DFT results

When tetragonal ErFeGa$_{5}$ [P4/mmm] is calculated with PET-OMat-S (machine-learned potential), the lowest zone-center optical phonon frequency (negative if imaginary) is 82.17 1/cm.
We ran DFT (PBEsol) on rock salt InP (uniaxial strain ε = +0.8% along [110]) and found that its volume per atom is 20.3 Å3/atom. Experimentally, unstrained InP (F-43m) has a volume of 25.03 Å³/atom (diffraction).
When In2GaScN4 [Amm2] is calculated with DFT (r2SCAN), the density ρ is 5.830 g cm⁻³, the avg. NN distance r$_{NN}$ is 2.043 Å, the a-axis lattice constant is 3.430 Å, the unit cell dimension b is 6.907 Å, the c is 9.627 Å and the average nearest-neighbor distance at the 4-coordinate Sc site is 2.085 Å.
We ran DFT (r2SCAN) on orthorhombic InN$_{3}$W [Pmc2$_{1}$] (biaxially strained by +3% in the (001) plane, cell otherwise fixed) and found that its calculated minimum vertical band gap is 1.323 eV.
When cubic Cl$_{6}$GeSr [Fm$\bar{3}$m] is calculated with rev-vdW-DF2, the bulk modulus K is 25 GPa.
We ran hybrid DFT (HSE06) on NiSn8 [P-62m] and found that its calculated band gap is 0.00 eV.
We ran HSE06+D3 on MgAl2GeO6 [P-3m1] and found that its calculated band gap is 1.70 eV.
We ran HSE06+D3(BJ) on triclinic C$_{6}$H$_{8}$Cl$_{6}$Cu$_{2}$N$_{4}$ [P$\bar{1}$] (ε$_{biax}$ = -1.6% in the (001) plane) (remark: not the ground state) and found that its net spin moment is 0.08 μ_B/atom.